Calculated properties

MACE-MPA-0 (machine-learned potential) gives TiTaRuAl3 in Amm2 a lowest optical phonon at the zone centre (negative if imaginary) of 91.25 cm⁻¹. r²SCAN+rVV10 gives rhombohedral graphite (carbon) (P = 1.5 GPa) a volume of 8.4 Å³/atom. Experimentally, C (R-3m) at ambient pressure has a volume of 8.74 Å³/atom (diffraction). GGA-PBEsol predicts that MgBeZn4Se6 in P3m1 has a static dielectric constant of 9.5. rev-vdW-DF2 gives ScTi3 in Cmcm a density of states within about 0.2 eV of the Fermi level of 0.933 states/eV per atom. GGA-PBEsol gives TaNiTi2 in P4/mmm a volume of 15.1 Å³/atom. GGA-PBEsol gives hafnium disulphide in Pca2_1 a formation energy of -1.51 eV/atom. r²SCAN predicts that Cs5HBr4 in C2/m has a mean electronic relative permittivity of 2.508 and a long-wavelength refractive index (mean over directions) of 1.584. r²SCAN gives Rb4KAgTe2H2 in I4/mmm a formation energy of -0.68 eV/atom. HSE gives hexagonal LiO in P63/mmc (-1.5% uniaxial strain along [11-20], other dimensions held) a calculated band gap of 4.20 eV. As measured, unstrained LiO (P63/mmc) has an optical gap of 3.0 eV (powder, 295 K, UV/Vis diffuse reflectance). SCAN+rVV10 predicts that Sn2HfSiO6 in R3 (remark: doubtful: it includes the strain energy of another functional's geometry) has a formation energy of -2.54 eV/atom. HISS predicts that Ca4Zn2Ni3Ru in Cm has a volume of 19.4 Å³/atom. HSE gives BaRh2Zn in R-3m a formation energy of -0.41 eV/atom.